First-principles data

Measurements on MoS2 (P63/mmc) find a bulk modulus of 53.4 GPa (powder, energy-dispersive synchrotron XRD in a diamond anvil cell). According to r²SCAN+D4, 1T-MoS2 (P-3m1, trigonal) has a bulk elastic modulus of 49 GPa. According to r2SCAN meta-GGA, Lu2Hf3 (Cmme, orthorhombic) has a bulk elastic modulus of 68 GPa. According to r2SCAN meta-GGA, NaAgZnGeO4 (I-4, tetragonal) has a total magnetic moment per atom of 0.00 μ_B/atom. According to r2SCAN meta-GGA, the (311) surface plane of TaNb2Re3 (Cmmm, orthorhombic) has a specific surface energy of 3.25 J/m^2. According to r²SCAN+rVV10, K3SbO (P-1, triclinic) has a bulk elastic modulus of 17 GPa. According to r²SCAN+rVV10, the (10-11) surface plane of Ba2CaB2N4 (R-3m, rhombohedral) has a specific surface energy of 0.91 J/m^2. At the r2SCAN meta-GGA level, the (331) surface of pyrochlore La2Hf2O7 (Fd-3m) shows a specific surface energy of 1.32 J/m^2. According to DD-r²SCANH with spin-orbit coupling, Ag2BeSiSe2S2 (Pc, monoclinic) has a calculated energy band gap of 3.36 eV. At the r²SCANh level, ZnTa2O6 (P321, trigonal) shows a total magnetic moment per atom of 0.00 μ_B/atom. According to r2SCAN meta-GGA, BeB2 (P-3m1, trigonal) has a mean atomic volume of 7.3 Å³/atom. At the HSE06+D3 level, Y2Te2Se (R-3m, rhombohedral) shows a calculated min. direct gap of 1.72 eV, a calculated band gap in the presence of spin-orbit coupling of 0.82 eV, a calculated density of 5.71 g/cm3 and a decomposition energy (negative if stable) of 137 meV/atom. According to r2SCAN meta-GGA, the (100) surface plane of TlZnB5O10 (P2_1/c, monoclinic) has a specific surface energy of 0.96 J/m^2. At the r2SCAN meta-GGA level, SnI2 (P-3m1) shows a high-frequency dielectric constant ε∞ (r2SCAN) of 6.45. According to r2SCAN meta-GGA, ScBO3 (C2/c, monoclinic) has a decomposition energy (negative if stable) of 24 meV/atom. At the r2SCAN meta-GGA level, the (001) surface plane of Si6O11S2 (C2, monoclinic) shows a work function φ of 7.41 eV. According to r2SCAN meta-GGA, the (31-1) surface plane of Sm3Ru2Ge4 (C2/m, monoclinic) has a work function φ of 3.79 eV.